Ti2WSi6 (C222), (001) surface, 12.9 Å film
functional: r2SCAN meta-GGA
electron work function: 3.73 eV

ordered BaZr0.5Ti0.5O3 (Fm-3m)
functional: DFT (PBE)
computed widest gap in the density of states around EF: 2.212 eV
computed occupied-unoccupied gap: 2.212 eV
measured: BaZr0.5Ti0.5O3 (alloy, Pm-3m): band gap 3.3 eV (diffuse reflectance)

ordered Sc0.5Ga0.5N (Cm), neutral Sc antisite on the Ga site (Sc(Ga)), +1% biaxial (11-20) strain, 32-atom supercell, elemental reference states
functional: DFT (PBE)
E_form: -2.73 eV

RhO2 (P42/mnm)
functional: r2SCAN meta-GGA
lattice constant a: 4.488 Å
lattice parameter c: 3.092 Å
measured: a = 4.489, c = 3.09 Å (rutile)

TiTaC2 (P4/mmm), neutral C vacancy (next to 2 Ta and 4 Ti), 32-atom cell
functional: DFT (PBE)
electronic density of states near the Fermi level (within about 0.4 eV): 0.294 states/eV per atom

dhcp silver
functional: DFT-LDA
electronic density of states near the Fermi level (within about 0.2 eV): 0.268 states/eV per atom
⟨vF⟩: 13.64 10⁵ m/s

Co-Ni-Cu compound CoNiCu2 (P4mm), Au dopant on a Cu site (Au(Cu)) (next to 8 Cu and 4 Ni), 1-in-18 doping, with -3.6% equibiaxial strain parallel to (001)
functional: DFT (PBEsol)
remark: doubtful: it includes the strain energy of another functional's geometry
energy of substitution: 0.72 eV

CoNi (R-3m), (11-20) surface, 6.1 Å film
functional: DFT-LDA
electron work function: 4.59 eV

Pd-Au compound PdAu (R-3m), (11-20) slab, film 8.5 angstroms in thickness
functional: r2SCAN meta-GGA
electronic density of states near the Fermi level (within about 0.2 eV): 0.930 states/eV per atom

Fe-Co-Ni compound FeCoNi (P3m1), Zn dopant on a Fe site (Zn(Fe)), substituted fraction x = 1/9
functional: r2SCAN meta-GGA
electronic density of states near the Fermi level (within about 0.4 eV): 0.911 states/eV per atom
spin polarisation in the vicinity of the Fermi level: -69.59 %
total magnetic moment per cell: 45.14 μ_B
maximum atom-resolved spin moment: 2.898 μ_B

CdZn5S3Se3 (P3m1), P dopant on a S site (P(S)) (site 2 of 3), substituted fraction x = 1/9
functional: DFT (PBE)
remark: doubtful: the moment doesn't fit the electron count, so bands are partly filled on this k-mesh
total magnetic moment per cell: 0.523 μ_B
maximum atom-resolved spin moment: 0.112 μ_B

Re2N (P63/mmc), F substituting for N, 1 in 8
functional: DFT (PBEsol)
electronic density of states near the Fermi level (within about 0.4 eV): 0.389 states/eV per atom

4H-tin disulfide, two-dimensional crystal, 2 layers thick
functional: PBE+D3(BJ)
average nearest-neighbor distance ⟨dNN⟩: 2.580 Å
distance between the outermost atomic planes: 8.820 Å
mean interlayer distance: 5.856 Å

YSbI6 (R3), two-dimensional crystal, 2 layers thick
functional: PBE+D3(BJ)
conduction band minimum below the vacuum level: 3.52 eV

Cd2Zn2SeS3 (Fmm2)
functional: PW91
remark: doubtful: it includes the strain energy of another functional's geometry
enthalpy of formation: -0.71 eV atom⁻¹

SrAlSi (P-6m2), (11-20) surface, 8.5 Å film
functional: r²SCAN+D4
electronic density of states near the Fermi level (within about 0.2 eV): 0.432 states/eV per atom

Ti3VO8 (Pm)
functional: DFT-LDA
maximum atom-resolved spin moment: 0.965 μ_B

Li3NbS4 (lithium niobium sulfide) (P-43m), Ag dopant on a Li site (Ag(Li)), substituted fraction x = 1/12
functional: r2SCAN meta-GGA
lattice constant a: 6.059 Å
average nearest-neighbor distance at the 4-coordinate dopant site: 2.581 Å

NiTeSe (P3m1), (11-20) slab, film 3.7 angstroms in thickness
functional: WC
remark: doubtful: the gap is so narrow that the bands may be crossed or inverted
computed minimum direct band gap: 0.535 eV

ordered PbS0.5Se0.5 (R-3m), neutral Pb vacancy defect (v(Pb)), 28-atom supercell
functional: mBJ
computed widest gap in the density of states around EF: 1.226 eV
computed occupied-unoccupied gap: 0.000 eV
measured: undoped PbS0.5Se0.5 (alloy, Fm-3m): band gap 0.33 eV (300 K)

In2GaSb3 (P3m1), neutral Sb vacancy (next to 1 Ga and 3 In), 24-atom cell
functional: r2SCAN meta-GGA
electronic density of states near the Fermi level (within about 0.4 eV): 0.116 states/eV per atom

ordered Hf0.5Zr0.5Si (Pmn21), (100) slab, film 7.5 angstroms in thickness
functional: DFT (PBE)
computed bandgap energy: 0.00 eV

Bi4Sb2Se3Te6 (Cm)
functional: PET-OMAD-S+D3(BJ) (machine-learned potential)
wavenumber of the lowest-lying optical phonon at the Brillouin zone centre (negative if imaginary): 35.10 cm-1

CoPt2Ni (Pmmm), (110) surface, 8.6 Å film
functional: BLYP
remark: doubtful: it includes the strain energy of another functional's geometry
surface energy per unit area: 1.25 J m⁻²